Computed values

* MoO$_{6}$W in P2$_{1}$/m, no. 11, P = 8 GPa: DFT (PBEsol) (remark: doubtful: the gap is so narrow that the bands may be crossed or inverted) calculated bandgap 0.03 eV
* N$_{3}$NbTaTi in Pmm2, no. 25: PET-MAD-S 1.6 (machine-learned potential) polycrystalline shear modulus in the Voigt-Reuss-Hill approximation 226.5 GPa, Young's modulus (Voigt–Reuss–Hill average) 531.7 GPa
* Hf$_{2}$O$_{6}$PbSr in Fm-3m, no. 225: PBE0 calculated bandgap 5.21 eV
* alpha-silicon nitride in P31c, no. 159, -3% isotropic strain within the (0001) plane: HSE06 hybrid DFT calculated direct gap E$_{g}$,dir 6.694 eV; vs measured: unstrained Si3N4 (P31c): optical gap = 5.6 eV (powder, diffuse reflectance edge)
* GeO$_{4}$Si in Cmmm, no. 65, +2% isotropic strain within the (100) plane: revPBE calculated direct gap E$_{g}$,dir 2.603 eV
* CdGe$_{2}$S$_{5}$Si in Cm, no. 8: HSE06@PBE calculated direct gap E$_{g}$,dir 1.468 eV
* Cu$_{3}$In$_{3}$Sn$_{2}$ in P4mm, no. 99: r2SCAN meta-GGA DOS within ~0.2 eV of E$_{F}$ 0.377 states/eV per atom
* V12AlSn3 in Pmmm: r2SCAN meta-GGA lattice parameter a 4.914 angstrom, unit cell dimension b 4.933 angstrom, cell parameter along the c axis 9.726 angstrom, ρ$_{calc}$ 7.004 g/cm3, average distance from each atom to its closest neighbor 2.477 angstrom, shortest bond length from Al to its first coordination sphere 2.643 angstrom
* LuAlO$_{3}$ (LuAP) in I4/mcm, no. 140, at the lattice parameters of ScAlO$_{3}$: DFT (PBE) average distance from each atom to its closest neighbor 1.921 angstrom, mean bond length between the Lu site and its 4 nearest neighbours 2.237 angstrom
* F$_{3}$LiV in R-3, no. 148, -0.5% isotropic strain within the (0001) plane: DFT (PBEsol) magnetic moment 0.00 Bohr magnetons per atom
* AgAuCu$_{2}$Sn$_{2}$ in I4mm, no. 107, +2% isotropic strain within the (100) plane: optB88-vdW DOS within ~0.2 eV of E$_{F}$ 0.342 states/eV per atom
* Bi$_{5}$Mn$_{10}$Nb in I422, no. 97: DFT (PBE) maximum site-projected spin moment 3.430 μ_B
* beta-AgLi in Pm-3m, no. 221: DFT-LDA ν$_{VRH}$ 0.371
* AuBr$_{6}$Cs$_{2}$In in P4/mmm, no. 123: PET-OMAD-S (machine-learned potential) lowest zone-centre optic mode frequency (negative when imaginary) 21.30 1/cm
* MnS$_{2}$ (manganese disulfide) in Pa-3, no. 205, -1.5% uniaxial strain parallel to [111]: MACE-MPA-0 (machine-learned potential) V/N 13.6 Å³/atom
* AsBaMnP in I4/mmm, no. 139, -0.8% isotropic strain within the (110) plane: PET-OMat-S (machine-learned potential) V/N 21.9 Å³/atom
* N$_{3}$NbZr$_{2}$ in Immm, no. 71: PET-OMat-S (machine-learned potential) V/N 11.7 Å³/atom
* CsCl-type LiMg: DFT-LDA (remark: without LO-TO splitting) top zone-centre optical mode 331 1/cm
* rutile niobium dioxide: DFT-LDA formation energy from the elements -2.95 eV/atom; vs measured: formation enthalpy = -797 kJ/mol (rutile type)
* Ge$_{3}$Ta$_{2}$Zr in P-3m1, no. 164: r2SCAN meta-GGA (remark: doubtful: it includes the strain energy of another functional's geometry) formation energy from the elements -0.24 eV/atom
* Ge$_{2}$SSe, two-dimensional (2D) nanosheet: DFT (PBEsol) CBM depth below vacuum 3.38 eV
* InLi$_{2}$Sn in Fm-3m, no. 225: r2SCAN meta-GGA DOS within ~0.2 eV of E$_{F}$ 0.250 states/eV per atom
* Al$_{2}$LuO$_{6}$Y in R3, no. 146: DFT (PBEsol) V/N 11.1 Å³/atom
* NaAsSeTe in R3m: DFT (PBEsol) C$_{33}$ 55.29 GPa, C$_{44}$ 19.63 GPa, ν$_{VRH}$ 0.260, aggregate compressional wave velocity V$_{P}$ 3.712 km/s, transverse elastic wave velocity in the polycrystal 2.115 km/s, θ$_{D}$ from elastic constants 238.6 K